Q: What does r2SCAN+D4 give for tetragonal Au2Sc (space group I4/mmm)?
A: The cell volume per atom is 18.1 Å3/atom.

Task: estimate the DFT (PBE) result for cementite (triiron carbide) (space group Pnma).
Answer: a 5.023 Å, lattice parameter b 6.727 Å and c-axis length 4.478 Å
When Fe3C (Pnma) is measured, a = 5.085, b = 6.737, c = 4.514 Å (40 K, diffraction, on the paper's own axes).

Q: What does BLYP give for orthorhombic Cd3Cs2Te4 (space group Ibam)?
A: The formation energy from the elements is -0.80 eV atom⁻¹.

Q: What does revPBE give for FeI2 (space group P-3m1) (remark: it relaxed far from the starting structure)?
A: The formation energy from the elements is -0.11 eV atom⁻¹.
In the lab, FeI2 (P-3m1) shows a formation enthalpy of -113 kJ/mol (298 K).

Task: estimate the BEEF-vdW result for orthorhombic Se4Sn2Sr (space group Fdd2) (remark: it relaxed far from the starting structure).
Answer: a 21.800 Å, lattice parameter b 21.619 Å and c-axis length 15.541 Å
Measurements on it find a = 21.892, b = 21.893, c = 13.547 Å (293 K, diffraction, on the paper's own axes).

Task: estimate the BLYP result for rock-salt NaBr (space group Fm-3m).
Answer: highest Γ phonon frequency (with NAC) 186 cm-1 and wavenumber of the LO mode at the zone centre 186 cm-1
When it is measured, the zone-centre LO phonon is 202 cm⁻¹ (NaCl type, infrared reflection analysis).

Task: estimate the r2SCAN meta-GGA result for trigonal Pd3P2S8 (palladium thiophosphate) (space group P-3m1).
Answer: cell volume per atom 24.3 Å3/atom
When Pd3P2S8 (P-3m1) is measured, the volume is 22.54 Å³/atom (diffraction).

Q: What does r2SCAN meta-GGA give for cotunnite (lead dichloride) (space group Pnma)?
A: The cell volume per atom is 26.7 Å3/atom.
In the lab, it shows a volume of 25.91 Å³/atom (diffraction).

Q: What does r2SCAN0 give for α-sodium metathioantimonite?
A: The computed smallest direct gap is 2.45 eV.
Experimentally, NaSbS2 (alloy, Fm-3m) has a smallest direct gap of 2.0 eV (film, optical absorption).

Q: What does r2SCAN+D4 give for RbCoF3 (space group Pm-3m) (remark: without LO-TO splitting)?
A: The highest-frequency Γ mode without LO–TO splitting is 391 cm-1.
In the lab, it shows a highest zone-centre phonon of 372.6 cm⁻¹ (infrared reflectivity fit).

Q: What does r2SCAN+rVV10 give for AuCu3-type uranium trialuminide?
A: The E_coh is 4.56 eV atom⁻¹.

Q: What does HSE06+D3 give for zincospiroffite (O8Te3Zn2)?
A: The computed smallest direct gap is 4.84 eV.

Task: estimate the r2SCAN+D4 result for monoclinic CuNb2Se12Tl3 (space group P21/c).
Answer: formation energy from the elements -0.55 eV atom⁻¹

Task: estimate the DFT (PBEsol) result for Gd(NO3)(OH)2 (space group P21).
Answer: formation energy from the elements -1.61 eV atom⁻¹

Task: estimate the vdW-DF3-opt2 result for K2WO4 (space group C2/m).
Answer: a 12.321 Å, lattice parameter b 6.054 Å, c-axis length 7.508 Å and β 115.63 °
In experiments on it, a = 12.39, b = 6.105, c = 7.56 Å (crystal structure determination, on the paper's own axes).

Q: What does PBE0 give for orthorhombic O18Se5Sr2V3 (space group Pnma) (on the r2SCAN+U structure)?
A: The computed bandgap is 4.79 eV.

Task: estimate the HSEsol result for beta-AuTi3 (space group Pm-3n).
Answer: local spin moment on Ti 0.46 μB

Task: estimate the HSEsol result for orthorhombic perovskite sodium magnesium trifluoride.
Answer: polycrystalline shear modulus G 46.8 GPa, aggregate Young's modulus 117 GPa, aggregate Poisson's ratio 0.248, elastic tensor component C11 148 GPa, elastic tensor component C12 43.5 GPa and elastic tensor component C13 54.6 GPa
Measurements on it find a shear modulus of 46.7 GPa (orthorhombic perovskite, single crystal, 298 K, isotropic average).

Q: What does optB88-vdW give for monoclinic CrP4 (chromium tetraphosphide) (space group C2/c)?
A: The a is 5.227 Å, the lattice parameter b is 10.793 Å, the c-axis length is 5.764 Å and the β is 110.51 °.
As measured, it has a = 5.191, b = 10.76, c = 5.771 Å (on the paper's own axes).

Q: What does DFT (PBEsol) give for c-trizirconium tetranitride (space group I-43d)?
A: The computed bandgap is 0.75 eV.
Experimentally, it has a band gap of 1.6 eV (cubic (c-Zr3N4)).

Q: What does revPBE+D3 give for pyrite-type platinum diantimonide (space group Pa-3)?
A: The compression modulus is 124 GPa.

Task: estimate the vdW-DF-cx result for beta-gallium monosulfide.
Answer: elastic tensor component C33 32.0 GPa, elastic tensor component C44 10.1 GPa and elastic tensor component C66 41.8 GPa
When it is measured, the C33 is 36 GPa (295 K, ultrasound), the C44 is 9.96 GPa and the C66 is 44.3 GPa (Brillouin scattering by Polian et al.).

Q: What does DFT (PBEsol) give for C49 zirconium disilicide?
A: The a is 3.674 Å, the lattice parameter b is 14.568 Å and the c-axis length is 3.656 Å.
In the lab, ZrSi2 (Cmcm) shows a = 3.72, b = 14.76, c = 3.67 Å (diffraction, on the paper's own axes).

Task: estimate the r2SCANh result for Ti2GeC MAX phase (space group P63/mmc).
Answer: a 3.066 Å and c-axis length 12.941 Å
In experiments on Ti2GeC (P63/mmc), a = 3.07, c = 12.93 Å (MAX phase).